Nb₅W₄Mo (P4/mmm, tetragonal), (1 0 1) slab, t_film = 12.6 Å / HSE06 / workfunction: 3.85 eV
Co2B (I4/mcm) / LDA / D(E) averaged from about 0.4 eV below to about 0.4 eV above EF: 1.019 states/eV per atom / spin polarization around the Fermi energy: -54.80 % / maximum atom-resolved spin moment: 1.111 μB; vs experimental value: ordered moment = 0.81 μB (single crystal, for Co, magnetometry)